First-principles data

* Ti3AuS6 (No. 148): r²SCAN mean atomic volume 19 Å³ per atom
* AgCd2WO6 (C2/m): r²SCAN mean atomic volume 13 Å³ per atom
* ZnPdY2 (No. 123): r²SCAN mean atomic volume 22 Å³ per atom
* Ag2Zr (No. 191): r²SCAN mean atomic volume 19 Å³ per atom
* CaYAg2Ga4 (Amm2): r²SCAN mean atomic volume 20 Å³ per atom
* Bi2KRb2 (No. 15): r²SCAN+rVV10 mean atomic volume 44 Å³ per atom
* Pd7MgTe2 (No. 139): r²SCAN mean atomic volume 18 Å³ per atom
* Ta5NbSb2 (P-4m2): r²SCAN mean atomic volume 18 Å³ per atom
* K2CeDySe4 (P2/m): r²SCAN+rVV10 mean atomic volume 30 Å³ per atom
* PdCuNaF6 (No. 102): r²SCAN mean atomic volume 13 Å³ per atom
* Rh3MnS4 (No. 215): r²SCAN mean atomic volume 20 Å³ per atom
* La10Si8N3 (P-62m): r²SCAN mean atomic volume 24 Å³ per atom
* CrPbCs2Br6 (No. 139): r²SCAN+U+rVV10 mean atomic volume 35 Å³ per atom
* Ag3Pt2Ba3 (No. 63): r²SCAN mean atomic volume 30 Å³ per atom
* Cd2ZnTeO6 (R3): r²SCAN mean atomic volume 12 Å³ per atom
* CoK3Rb3F8 (No. 166): r²SCAN+U mean atomic volume 20 Å³ per atom
* Ni3Ca2 (No. 71): r²SCAN mean atomic volume 18 Å³ per atom
* CrMn2F6 (No. 136): r²SCAN+U mean atomic volume 13 Å³ per atom
* Bi2HgO4 (C2/m): r²SCAN+rVV10 mean atomic volume 16 Å³ per atom
* Ni13Mg2Ca3 (No. 166): r²SCAN mean atomic volume 14 Å³ per atom
* Ba2LaRh4Sb3 (P-4m2): r²SCAN mean atomic volume 24 Å³ per atom
* AlNiCuF6 (No. 163): r²SCAN+U mean atomic volume 11 Å³ per atom
* C10H5IO3 (P-1): r²SCAN+rVV10 mean atomic volume 11 Å³ per atom; vs lab value: volume 11.69 Å³/atom (100 K, diffraction)
* Al3AuLa (No. 107): r²SCAN mean atomic volume 21 Å³ per atom
* BiSCl (No. 62): r²SCAN+rVV10 mean atomic volume 27 Å³ per atom; vs lab value: volume 25.79 Å³/atom (diffraction)
* SnZrCa2O6 (No. 146): r²SCAN mean atomic volume 13 Å³ per atom
* NiTlCs2OF5 (No. 107): r²SCAN+U mean atomic volume 17 Å³ per atom
* AlFe8Ti3 (No. 156): r²SCAN mean atomic volume 13 Å³ per atom
* ZnScGe (No. 62): r²SCAN mean atomic volume 17 Å³ per atom
* HfK2F6 (No. 15): r²SCAN mean atomic volume 14 Å³ per atom
* Ru2CuRbO8 (No. 148): r²SCAN mean atomic volume 15 Å³ per atom
* AlInAg2 (No. 123): r²SCAN mean atomic volume 19 Å³ per atom